First-principles data

Calculations on a two-dimensional (2D) nanosheet of S3 Sb2 (R-3m) (2 layers) with PBE+D3 yield an E_vac − E_VBM of 5.5 eV.

With LDA, we obtain for a beta-FeP4(001) slab (C2/c) (8.2 Å film) (remark: doubtful: it includes the strain energy of another functional's geometry) a surface energy σ of 1.2 J/m^2.

With GGA-PBE, we obtain for the (110) surface of In (I4/mmm) (12.2 Å film) a mean nearest-neighbor separation of 3.350 Å and a separation of the film's two opposite outermost atomic planes of 9.695 Å.

With PET-MAD-S 1.6 (machine-learned potential), we obtain for Al1 In2 Y1 (P4/mmm) a bulk elastic modulus of 61 GPa.

With r²SCAN, we obtain for the (110) surface of zinc-blende CdTe (F-43m) (13.8 Å film) (remark: doubtful: it includes the strain energy of another functional's geometry) a surface energy σ of 0.3 J/m^2.

Calculations on Li2S3 (Cmc21) with MACE-MPA-0 (machine-learned potential) yield a cell volume per atom of 20 Å³ per atom.

With GGA-PBE, we obtain for a slab model of the (100) surface of Hf1 Si1 (about 10 Å thick, with Pt for the outermost Hf) a density of states within about 0.2 eV of the Fermi energy of 0.455 states/eV per atom.

Calculations on Mg1 O2 Zn1 (P4/mmm) with HSE (remark: doubtful: it includes the strain energy of another functional's geometry) yield a formation energy referenced to the Fm-3m phases of MgO and ZnO of -3.060 meV atom⁻¹.

With r²SCAN, we obtain for a Mo1 N2 W1(100) slab (Imm2) (7.2 Å film) (remark: doubtful: it includes the strain energy of another functional's geometry) a surface energy σ of 2.1 J/m^2.

Calculations on a Cd1 Se2 Zn1(010) slab (Cm) (8.3 Å film) with GGA-PBEsol yield a theoretical minimum direct band gap of 1.733 eV. When bulk Cd1 Se2 Zn1 (alloy, F-43m) is measured, the band gap is 2.1 eV (experimental value quoted from Adachi's 2009 compilation).

Calculations on S3 Sn1 Zn1 (R3c) with GGA-PBE yield a heat of formation of -0.4 eV/atom.

Calculations on Al5Ga7C3 (P1) with GGA-PBE yield a crystal density of 3.692 g/cm^3, a mean nearest-neighbor separation of 2.094 Å, a unit-cell parameter a of 7.343 Å, a lattice constant b of 7.349 Å, a unit cell dimension c of 7.358 Å and an average nearest-neighbor distance for gallium atoms of 2.283 Å.

Calculations on a neutral Sc vacancy in ScNbB2 (Pmn21) (32-atom cell) with GGA-PBE yield a density of states within about 0.4 eV of the Fermi energy of 0.562 states/eV per atom.

With LDA, we obtain for Cl at the S position (Cl_S) (site 3 of 4) in Hf1 S4 Sn1 (P3m1) (1 in 16) (remark: doubtful) a total magnetic moment per cell of 0.290 Bohr magnetons and a max. atomic spin moment ms of 0.042 Bohr magnetons.

With GGA-PBE, we obtain for an Al2 Co1 Rh1(110) slab (P4/mmm) (8.3 Å film) a net spin moment of 0.1 μ_B/atom.

Calculations on a two-dimensional (2D) nanosheet of Mo1 Re1 S4 (Cm) (2 layers) with GGA-PBE yield a density of states within about 0.2 eV of the Fermi energy of 0.462 states/eV per atom.

With WC, we obtain for the (010) surface of FeSb2 (Pnnm) (9.8 Å film) an electron work function of 4.7 eV.

Calculations on an As1 Cd1(010) slab (Pbca) (7.8 Å film) with GGA-PBEsol yield a CBM depth below vacuum of 3.9 eV.

Calculations on Br substituting for Se in Ga2SeS (P-6m2) (1 in 8) with optB88-vdW (remark: doubtful: the moment doesn't fit the electron count, so bands are partly filled on this k-mesh) yield a total magnetic moment per cell of 0.556 Bohr magnetons and a max. atomic spin moment ms of 0.096 Bohr magnetons.

With GGA-PBEsol, we obtain for Ti at the Zr position (Ti_Zr) in N2 Ta1 Zr1 (P-6m2) (1 in 9) a substitution energy E_sub of 0.1 eV.

With MACE-MPA-0 (machine-learned potential), we obtain for a neutral Mo vacancy in NbMoB4 (P6/mmm) (24-atom cell, from the pure elements) a formation energy of 1.0 eV.

With vdW-DF-C09, we obtain for a neutral Mo vacancy (V_Mo) (site 2 of 2) in Mo2 Se1 Te7 W2 (P3m1) (36-atom cell) (remark: doubtful) a total magnetic moment per cell of 0.498 Bohr magnetons and a max. atomic spin moment ms of 0.079 Bohr magnetons.

Calculations on a Te1 Zn1(110) slab (10.9 Å film) with GGA-PBE yield a surface energy σ of 0.2 J/m^2. When it is measured, the surface energy is 0.56 J/m² ((110) face, fracture energy, fracture experiments).

Calculations on WMo3TeS4Se3 (Pm) with r²SCAN+rVV10 yield a mean bond length at the S site for 3-fold coordination of 2.408 Å and a mean bond length at the Te site for 3-fold coordination of 2.706 Å.